Simulation summary

HSE06+D3(BJ) predicts that C$_4$H$_{12}$Ge (Pnma) has a calculated smallest direct gap of 6.880 eV and a hole mass (harmonic mean over directions) of 2.292 m_e.
mBEEF gives Ag$_2$PbGeO$_4$ (I222) a calculated smallest direct gap of 1.569 eV.
DFT-HSE06 gives silicon dioxide (SiO$_2$) (P2$_1$2$_1$2$_1$) (biaxially strained by +2% in the (010) plane, cell otherwise fixed) a calculated smallest direct gap of 7.447 eV. In the lab, unstrained SiO2 (P42/mnm) shows an optical gap of 8.75 eV (single crystal, 290 K, optical absorption threshold).
r2SCANh predicts that Ba2TlSbO6 (Fm-3m) (-4.5% biaxial strain in the (001) plane) has a calculated smallest direct gap of 1.549 eV.
GLLB-SC gives Al$_3$In$_2$Sc$_2$N$_7$ (Cm) (uniaxial strain ∥ [010]: -2.4%) a calculated smallest direct gap of 3.888 eV.
r2SCAN+D3(BJ)-ATM gives C$_{18}$Br$_6$ (Fdd2) (under an applied pressure of 1.5 GPa) a calculated smallest direct gap of 1.573 eV.
DFT-HSE06 gives carborundum (SiC) (P3m1) (uniaxial strain ∥ [1$\bar{1}$00]: +1%) a calculated smallest direct gap of 3.854 eV, a median energy of the optical transitions of 8.839 eV, an energy relative to the unstrained cell of 1.557 meV/atom and a uniaxial stress, positive in tension of 4.945 GPa. When unstrained SiC (3C, F-43m) is measured, the smallest direct gap is 6.0 eV (298 K).
DFT-PBEsol gives Mo$_5$MgSe$_8$ (F$\bar{4}$3m) (remark: doubtful: the gap is so narrow that the bands may be crossed or inverted) a calculated smallest direct gap of 0.110 eV.
evGW0@r2SCAN gives InAg$_2$F$_5$ (Cmcm) ((010)-plane biaxial strain: -1%) a calculated smallest direct gap of 4.341 eV.
HSE06@PBE gives NaF2H (R-3m) a calculated smallest direct gap of 9.148 eV.
DFT-HSE06 predicts that CuAg$_2$PO$_4$ (P1) (uniaxial strain ∥ [001]: -0.8%) has a calculated smallest direct gap of 2.166 eV and a hole mass (harmonic mean over directions) of 2.454 m_e.
DFT-HSE06 predicts that MgRaSbH (P3m1) has a calculated smallest direct gap of 2.659 eV and a hole mass (harmonic mean over directions) of 0.429 m_e.